DFT results

formula & symmetry & system & measured & theory & remark & energy of formation [eV per atom] \\
\hline
HfSnSi₂O₈ & I4̄m2, #119 & - & - & PBEsol & doubtful: it includes the strain energy of another functional's geometry & -2.67 \\
HS & P4₁2₁2, #92 & - & - & rev-vdW-DF2 & - & -0.12 \\
ScGaN2 & R-3m & - & - & revPBE & - & -0.97 \\
TiZrO₄ & R3̄m, #166 & - & TiZrO4 (Pbcn): formation enthalpy = -2024.1 kJ/mol (298 K) & MACE-MPA-0+D3(BJ) (machine-learned potential) & - & -3.24 \\
MoWS₃Se & P3m1, #156 & - & - & r²SCAN+rVV10 & doubtful: it includes the strain energy of another functional's geometry & -0.92 \\
Co₂PtSi₆ & P3̄m1, #164 & - & - & MACE-MPA-0 (machine-learned potential) & - & -0.47 \\
MnFePt₂ & Pmmm, #47 & - & - & PBE & not the ground state & -0.26 \\
Hf₃Ti₅Si₈ & Pmm2, #25 & - & - & LDA & - & -0.59 \\
Ru₆PtNi & P6̄m2, #187 & - & - & BLYP & doubtful: it includes the strain energy of another functional's geometry & 0.17 \\
KSrCoO₃ & Cmce, #64 & - & - & PBE+U & - & -2.08 \\
Cu2SiO3 & Cmc21 & - & - & SevenNet-l3i5 (machine-learned potential) & - & -1.45 \\
BaPbO₃ (barium lead oxide) & Imma, #74 & started as Imma & - & PW91 & doubtful: it includes the strain energy of another functional's geometry & -1.72 \\
In₂AlGaO₆ & Cm, #8 & - & - & PBEsol & - & -1.96 \\
Tb4Fe13B4 & Cmmm & - & - & PBE & - & -0.01 \\
Cr₃Ga & Pm3̄n, #223 & - & formation enthalpy = -47.2 kJ/mol (powder, 298 K, direct synthesis calorimetry) & SevenNet-l3i5 (machine-learned potential) & - & -0.11 \\
In₂GaAs₃ & Cm, #8 & - & - & PBE & - & -0.25 \\
ZrSnS₄ & Cmmm, #65 & - & - & revTPSS & doubtful: it includes the strain energy of another functional's geometry & -0.90 \\
Au₂CuSn₃ & C2/m, #12 & - & - & PBEsol & - & -0.17 \\
Cr₂Fe₂Ni & Fmm2, #42 & - & - & LDA & doubtful: it includes the strain energy of another functional's geometry & 0.09 \\
YNi₃ & Pm3̄m, #221 & - & - & r²SCAN+rVV10 & - & -0.17 \\
CuBi2AlSe5 & P3m1 & - & - & PBE+D3(BJ) & - & -0.37 \\
GeSiC₂ & P6̄m2, #187 & P-6m2 order with 50% unlike pairs & - & PET-OMat-S (machine-learned potential) & doubtful: it includes the strain energy of another functional's geometry & 0.53 \\
LiCuO₂ & P3m1, #156 & - & - & PBE & doubtful: it includes the strain energy of another functional's geometry & -0.95 \\
Ta3VS10 & Pm & - & - & PBEsol & - & -0.64 \\
In₆P₅As & R3, #146 & - & - & SevenNet-0 (machine-learned potential) & - & -0.21 \\
TiSnS₃Se & P3m1, #156 & - & - & MACE-MPA-0 (machine-learned potential) & doubtful: it includes the strain energy of another functional's geometry & -0.75 \\
GeBi₃SbSe₇ & P3m1, #156 & - & - & PET-OMat-S (machine-learned potential) & doubtful: it includes the strain energy of another functional's geometry & -0.32 \\
Al₇P₄As₃ & Cm, #8 & - & - & PBE & doubtful: it includes the strain energy of another functional's geometry & -0.59 \\
ZnSe & P63/mmc & - & ZnSe (α, F-43m): formation enthalpy = -164.5 kJ/mol (298.15 K, vapour pressure) & PBE+D3(BJ) & - & -0.41 \\
LuYAl₂O₆ & P3̄m1, #164 & - & - & AM05 & doubtful: it includes the strain energy of another functional's geometry & -3.24 \\
PtAgCuNi & Pmmm, #47 & - & - & SevenNet-l3i5 (machine-learned potential) & - & 0.04 \\
ScV₂N₂Br & P6̄m2, #187 & - & - & AM05 & - & -1.11 \\